Computed values

tetragonal B1 C1 Cu1 Y1 (No. 129), nickel at the copper position (NiCu), 1 in 8 by r2SCAN+rVV10 (remark: doubtful: it includes the strain energy of another functional's geometry) -> substitution energy -0.5 eV
monoclinic Cd1 Cl1 O2 Sb1 (110) (No. 11), 9.9 Å film by r2SCAN+rVV10 -> electron affinity 3.6 eV
cubic Cl3 I1 K4 (No. 221) by LAK -> energy of formation -2.1 eV per atom
Nb2AuC (R-3m), neutral Au vacancy, 28-atom cell, from the pure elements by DFT (PBEsol) -> defect formation energy 2.2 eV
tetragonal Ca1 Rh1 Si1 (No. 129), arsenic at the silicon position (AsSi), 1 in 8 by r2SCAN meta-GGA -> substitution energy -0.2 eV
tetragonal Br2 Cl4 Ge1 Rb2 (No. 139), sulfur at the chlorine position (SCl), 1 in 16 by HSE06 hybrid DFT -> calculated widest gap near the Fermi level 2.215 eV, calculated gap between filled and empty levels 0.000 eV
rhombohedral Be1 Te5 Zn4 (No. 160), lithium at the zinc position (LiZn) (site 3 of 4), 1 in 16 by vdW-DF2 (remark: doubtful: it includes the strain energy of another functional's geometry) -> substitution energy -0.4 eV
InAl4As3Sb2 (Cm), neutral As-on-Al antisite (next to 2 As and 2 Sb), 30-atom cell, from the pure elements by DFT-LDA (remark: doubtful: it includes the strain energy of another functional's geometry) -> defect formation energy 1.6 eV
tetragonal O2 Zr1 (No. 137), rhodium at the zirconium position (RhZr), 1 in 16 by HSEsol -> calculated widest gap near the Fermi level 2.313 eV, calculated gap between filled and empty levels 2.313 eV, net spin moment of the cell 1 μB, largest spin moment on one atom 0.634 μB [measured: undoped O2 Zr1 (tetragonal, P42/nmc): band gap 5.8 eV]
In2Te5(I) (Cc), Si substituting for In (site 2 of 2), 25% Si by rVV10 -> calculated gap between filled and empty levels 0.000 eV
chalcopyrite BeGeN2 (110), 4.4 Å film by HSE06 hybrid DFT -> calculated smallest direct gap 2.277 eV [measured: bulk BeGeN2 (Pmc21): band gap 4.9 eV (powder, diffuse reflectance)]
orthorhombic B4 Co1 Fe4 Ni3 (No. 38), neutral interstitial hydrogen atom (H_i), 36-atom cell, from the pure elements by DFT (PBEsol) -> defect formation energy 0.3 eV
Sn3PbSSe2Te (I4/mmm) by HSE06 hybrid DFT (remark: doubtful: it includes the strain energy of another functional's geometry) -> energy of mixing from Sn4SSe2Te and Pb4SSe2Te in the P4/mmm structure 1.607 meV/atom
trigonal Ge1 Hf1 Pt1 (No. 157), neutral germanium vacancy (VGe) (next to 3 Hf and 6 Pt), 27-atom cell by HSE06 hybrid DFT -> density of states within about 0.4 eV of the Fermi level 0.287 states/eV per atom
trigonal Al2 As1 In2 Sb3 (11-20) (No. 156), 8.8 Å film by DFT (PBEsol) -> calculated smallest direct gap 1.187 eV
rhombohedral Cs3 K3 S2 Se3 Te1 (No. 146) by DFT (PBEsol) -> shear modulus (Hill average) 7.21 GPa, Young's modulus (Hill average) 18.73 GPa, highest zone-centre vibration of the computed cell 371.3 cm⁻¹, energy of mixing from CsKTeSe and CsKSSe in the P3m1 structure 4.960 meV/atom, Poisson's ratio (Hill average) 0.298, longitudinal speed of sound in a polycrystal 2.714 km/s
tetragonal Hf1 Mg1 Sc2 (No. 123), neutral magnesium-on-scandium antisite defect (MgSc), 48-atom cell by r2SCAN+rVV10+SOC -> density of states within about 0.4 eV of the Fermi level 0.927 states/eV per atom
orthorhombic Nb1 O8 Ta1 V2 (010) (No. 71), 9.8 Å film by r2SCAN meta-GGA -> net moment 0.3 μB per atom
rhombohedral Cl6 Cs1 Re1 (11-20) (No. 148), 4.7 Å film by PET-OMat-S (machine-learned potential) -> surface energy 0.0 J/m²
monoclinic Be1 S2 Zn1 (010) (No. 8), 9.0 Å film by HSE06 hybrid DFT -> calculated band gap 3.8 eV
NiAs-type MgTe (P63/mmc) by HSE06 hybrid DFT -> calculated widest gap near the Fermi level 1.499 eV, calculated gap between filled and empty levels 1.499 eV [measured: MgTe (phase not stated): band gap 3.5 eV (approximate value)]
monoclinic Al3 Ga4 N7 (No. 8), indium at the gallium position (InGa) (site 4 of 4), 1 in 8 by HSE06 hybrid DFT -> calculated widest gap near the Fermi level 3.589 eV, calculated gap between filled and empty levels 3.589 eV
monoclinic Ca2 O8 Sn3 (No. 12), gallium at the tin position (GaSn) (site 1 of 2), 1 in 6 by BEEF-vdW -> net spin moment of the cell 0.998 μB, largest spin moment on one atom 0.147 μB
monoclinic As4 Mo1 Ta1 (No. 10) by r2SCAN meta-GGA -> density of states within about 0.4 eV of the Fermi level 0.323 states/eV per atom
orthorhombic Nb5 Si3 (No. 69), bismuth at the niobium position (BiNb) (4-fold site), 1 in 20 by MACE-MPA-0 (machine-learned potential) -> substitution energy 4.3 eV
orthorhombic Fe1 Ta1 Ti2 (No. 40) by r2SCAN+rVV10 -> volume 15 Å³ per atom
2H-YCuO2 (11-20), 3.5 Å film by HISS -> calculated band gap 4.4 eV [measured: bulk YCuO2 (phase not stated): optical gap 3.5 eV]
Mg2Eu (P63/mmc), (10-10) surface, 16.2 Å film by HSE06 hybrid DFT -> work function 2.9 eV
CaPdGa2Ge (I4mm), (100) surface, 8.2 Å film by PBEsol+SOC -> density of states within about 0.2 eV of the Fermi level 0.324 states/eV per atom
rock-salt InSe (No. 225), strontium at the indium position (SrIn), 1 in 16 by HSE06 hybrid DFT -> density of states within about 0.4 eV of the Fermi level 0.385 states/eV per atom
orthorhombic Br3 Cs4 H1 (No. 65), tellurium at the bromine position (TeBr) (site 1 of 2), 16.7% Te by MS2 -> net spin moment of the cell 1 μB, largest spin moment on one atom 0.423 μB
monoclinic C3 Ta2 V2 (No. 12) by PET-OMAD-S (machine-learned potential) -> lowest optical phonon at the zone centre (negative if imaginary) 130.7 cm⁻¹